Within DFT-PBE, double perovskite strontium magnesium tungstate [I4/m] (-1% (001) biaxial strain) is found to have a strain-induced change in total energy of 1.989 meV atom⁻¹ and a mean biaxial stress (tension positive) of -2.297 GPa.
2H-copper scandium oxide [P6_3/mmc] was studied in WC, where its cell volume per atom equals 12.6 Å^3/atom. Experimentally, CuScO2 (P63/mmc) has a volume of 12.78 Å³/atom (11 K, diffraction).
TaMoS3Se [P3m1] (+1.6% biaxial strain in the (0001) plane) was studied in DFT (LDA), where its D(E) averaged from about 0.2 eV below to about 0.2 eV above EF equals 0.426 states/eV per atom.
MoAg [Cmmm] was studied in vdW-DF2 (remark: doubtful: it relaxed to a cell whose proportions differ from the given one's by over 8%), where its enthalpy of formation equals 0.53 eV/atom.
Within DFT-r2SCAN, Tl2LiInCl6 [P4/mmm] is found to have an electron effective mass m* of 0.60 m_0.
Within MACE-MPA-0+D3(BJ) (machine-learned potential), NaLiTa2O6 [Fm-3m] is found to have an aggregate compressional wave velocity VP of 7.102 km/s, a polycrystalline shear wave velocity of 3.945 km/s and a Debye temperature ΘD from the average sound velocity of 565.7 K.
Within WC, YLuAl2O6 [P-3m1] (under uniaxial strain of +3.6% in the [0001] direction) is found to have a calculated electronic band gap of 3.48 eV.
A sheet of Sb2Se2Te (+3% biaxial strain in its plane) was studied in DFT-PBE, where its EA equals 5.15 eV.
Within DFT-PBEsol, NaMgNdHg [F-43m] (+1% uniaxial strain along [001]) (remark: not the ground state) is found to have a D(E) averaged from about 0.2 eV below to about 0.2 eV above EF of 2.364 states/eV per atom, a Fermi-surface average of vF of 1.230 10⁵ m/s, a spin polarisation in the vicinity of the Fermi level of 58.32 %, a maximum spin magnetic moment on a single atom of 3.288 μ_B, a strain-induced change in total energy of 0.103 meV atom⁻¹ and a uniaxial normal stress (compression negative) of 0.145 GPa.
Within TPSS, TiTaNbC3 [P-3m1] (P-3m1 order with 33% unlike pairs) is found to have a calculated electronic band gap of 0.00 eV.
Within DFT-r2SCAN, C15 HfZn2 is found to have a cell volume per atom of 16.1 Å^3/atom. In experiments on it, the volume is 16.34 Å³/atom (diffraction).
Within CHGNet 0.3.0 (machine-learned potential), La2MnAlO6 [P4/mmm] is found to have a lowest optical-branch frequency at the BZ center (negative for an imaginary mode) of -90.20 cm^-1.
Within DFT-r2SCAN, In5AlP6 [Cm] is found to have a unit cell dimension a of 13.67 angstrom, a length of lattice vector b of 4.121 angstrom, a unit cell dimension c of 11.66 angstrom, a ρ of 4.399 g/cm³, a mean nearest-neighbour distance of 2.489 angstrom and a conventional unit-cell parameter β of 115.2 deg.
Within DFT (LDA), InBAs2 [P-4m2] (+1.5% biaxial strain in the (001) plane) is found to have a calculated electronic band gap of 0.00 eV.
Within rigid-ion Morse (force field), BaSrZr2O6 [Pmm2] (remark: doubtful) is found to have a cell volume per atom of 14.6 Å^3/atom.
CdZnS2 [P63mc] (P3m1 order with 50% unlike pairs) was studied in PET-MAD-S 1.6 (machine-learned potential), where its cell volume per atom equals 22.4 Å^3/atom.
Within vdW-DF-C09, cubic cadmium selenide [F-43m] ([001] axis strained by +3%, remaining dimensions unchanged) is found to have a lowest optical-branch frequency at the BZ center (negative for an imaginary mode) of 164.5 cm^-1.
Within DFT-PBEsol, ZrNb2CN2 [I4/mmm] (+3% (110) biaxial strain) is found to have a unit cell dimension a of 3.201 angstrom, a unit cell dimension c of 13.72 angstrom, a ρ of 7.498 g/cm³, a mean nearest-neighbour distance of 2.200 angstrom, a shortest N–neighbor distance in the first coordination shell of 2.222 angstrom and a first-shell N bond distance (max.) of 2.342 angstrom.
Cd2Ga2O5 [P-3m1] (under 4 GPa pressure) was studied in DFT (LDA), where its calculated Eg^dir equals 1.069 eV.
gray selenium ([11-20] axis strained by +2%, remaining dimensions unchanged) was studied in GLLB-SC (remark: doubtful), where its hole effective mass mh* harmonically averaged over directions equals 0.414 m_0. In the lab, unstrained Se (trigonal, P3121) shows a hole mass of 1.4 m_e (density-of-states).
NbWS3Se [P3m1] was studied in PBE+D3(BJ), where its unit cell dimension a equals 3.260 angstrom, its unit cell dimension c equals 12.13 angstrom, its ρ equals 6.720 g/cm³, its mean nearest-neighbour distance equals 2.458 angstrom, its shortest Nb–neighbor distance in the first coordination shell equals 2.457 angstrom and its first-shell Nb bond distance (max.) equals 2.459 angstrom.
Hf2S2SeTe [Cm] (+0.75% shear strain between [010] and [100]) was studied in DFT (LDA), where its calculated electronic band gap equals 0.00 eV.
Cs2SnGeBr3Cl3 [Pmmm] (-3% (001) biaxial strain) was studied in DFT-PBEsol, where its unit cell dimension a equals 5.313 angstrom, its length of lattice vector b equals 5.465 angstrom, its unit cell dimension c equals 10.81 angstrom, its ρ equals 4.249 g/cm³, its mean nearest-neighbour distance equals 2.881 angstrom and its shortest Cl–neighbor distance in the first coordination shell equals 2.618 angstrom.
CrB2 [P6/mmm] (on the lattice of MoB2) was studied in BLYP, where its net magnetization equals 0.67 μ_B/atom.